r2SCAN+rVV10 shifted to the HSE06 gap run on C14H14CuIN2O2 (Pc) finished: RI at 589 nm (along b) = 1.80, index of refraction along c at a wavelength of 589 nm = 1.96, refractive index at 589 nm normal to the bc plane = 2.08
r2SCAN+rVV10 run on Ba2SnTe5 (Pnma) finished: volume = 36.6 Å³/atom [lab value: Ba2SnTe5 (P21/c): volume 36.63 Å³/atom (293 K, diffraction)]